EAM (force field) gives Fe$_{6}$PtPd [#187] a shear modulus (Hill average) of 38.28 GPa, a Young's modulus (Hill average) of 105.5 GPa, an elastic constant C11 of 201.6 GPa, an elastic constant C12 of 144.5 GPa, an elastic constant C13 of 93.97 GPa and an elastic constant C33 of 234.3 GPa.
Experimentally, AlSb (F-43m) has a shear modulus of 33 GPa (polycrystal, 298 K), a Young's modulus of 83 GPa (polycrystal, 298 K), a Poisson's ratio of 0.26 (polycrystal, 298 K) and a Knoop hardness of 4 GPa. WC gives wurtzite AlSb [P63mc] a shear modulus (Hill average) of 28.34 GPa, a Young's modulus (Hill average) of 72.36 GPa, an energy relative to the Pa-3 structure of -80.68 meV/atom, a Poisson's ratio (Hill average) of 0.277 and a Vickers hardness (empirical estimate) of 4.280 GPa.
PET-OMAD-S (machine-learned potential) gives PbCdRb$_{2}$Te$_{4}$ [#121] a shear modulus (Hill average) of 6.77 GPa, a Young's modulus (Hill average) of 18.00 GPa, an elastic constant C11 of 28.42 GPa, an elastic constant C12 of 13.00 GPa, an elastic constant C13 of 9.20 GPa and an elastic constant C33 of 40.13 GPa.
MACE-MPA-0 (machine-learned potential) predicts that Nb$_{5}$Ti$_{2}$ [#12] has a shear modulus (Hill average) of 15.82 GPa, a Young's modulus (Hill average) of 45.52 GPa, a Poisson's ratio (Hill average) of 0.438, a longitudinal speed of sound in a polycrystal of 4.426 km/s, a transverse speed of sound in a polycrystal of 1.466 km/s and an elastic Debye temperature of 189.3 K.
PET-OMat-S (machine-learned potential) gives In2GaSb3 [C2/m] a shear modulus (Hill average) of 16.34 GPa, a Young's modulus (Hill average) of 42.21 GPa, a Poisson's ratio (Hill average) of 0.291, a longitudinal speed of sound in a polycrystal of 2.902 km/s, a transverse speed of sound in a polycrystal of 1.574 km/s and an elastic Debye temperature of 172.4 K.
DFT-LDA predicts that TiFe2Si [Fm-3m] has a shear modulus (Hill average) of 161.4 GPa, a Young's modulus (Hill average) of 402.8 GPa, an elastic constant C11 of 501.1 GPa, an elastic constant C12 of 149.4 GPa and an elastic constant C44 of 152.4 GPa.
Stillinger-Weber (force field) gives ordered Hg$_{0.375}$Zn$_{0.625}$S$_{0.75}$Se$_{0.25}$ [#156] a shear modulus (Hill average) of 27.27 GPa, a Young's modulus (Hill average) of 73.44 GPa, an elastic constant C11 of 117.1 GPa, an elastic constant C12 of 60.69 GPa, an elastic constant C13 of 58.94 GPa and an elastic constant C33 of 126.6 GPa.
MACE-MPA-0 (machine-learned potential) gives Zn$_{2}$Co$_{2}$La [#139] (at the lattice parameters of LaPt$_{2}$Zn$_{2}$) a shear modulus (Hill average) of 19.95 GPa, a Young's modulus (Hill average) of 49.80 GPa, an elastic constant C11 of 61.37 GPa, an elastic constant C12 of 23.51 GPa, an elastic constant C13 of 21.45 GPa and an elastic constant C33 of 44.87 GPa.
SevenNet-0 (machine-learned potential) predicts that Ti2RuNiBi2 [I-42d] has a shear modulus (Hill average) of 14.73 GPa, a Young's modulus (Hill average) of 42.18 GPa, an elastic constant C11 of 138.4 GPa, an elastic constant C12 of 84.36 GPa, an elastic constant C13 of 86.06 GPa and an elastic constant C33 of 138.2 GPa.
PET-OMat-S+D3(BJ) (machine-learned potential) gives AlAuBrI$_{3}$ [#1] a shear modulus (Hill average) of 4.96 GPa, a Young's modulus (Hill average) of 12.91 GPa, a Poisson's ratio (Hill average) of 0.302, a longitudinal speed of sound in a polycrystal of 1.829 km/s, a transverse speed of sound in a polycrystal of 0.974 km/s and an elastic Debye temperature of 97.88 K.
PET-OMat-S (machine-learned potential) gives NiTi$_{7}$ [#229] a shear modulus (Hill average) of 7.74 GPa, a Young's modulus (Hill average) of 22.69 GPa, an elastic constant C11 of 113.0 GPa, an elastic constant C12 of 104.0 GPa, an elastic constant C44 of 11.17 GPa and a Poisson's ratio (Hill average) of 0.465.
PET-OMAD-S (machine-learned potential) predicts that ordered SnPbSe$_{0.5}$Te$_{1.5}$ [#139] has a shear modulus (Hill average) of 20.77 GPa, a Young's modulus (Hill average) of 53.29 GPa, an elastic constant C11 of 116.7 GPa, an elastic constant C12 of 4.00 GPa, an elastic constant C13 of 2.24 GPa and an elastic constant C33 of 117.1 GPa.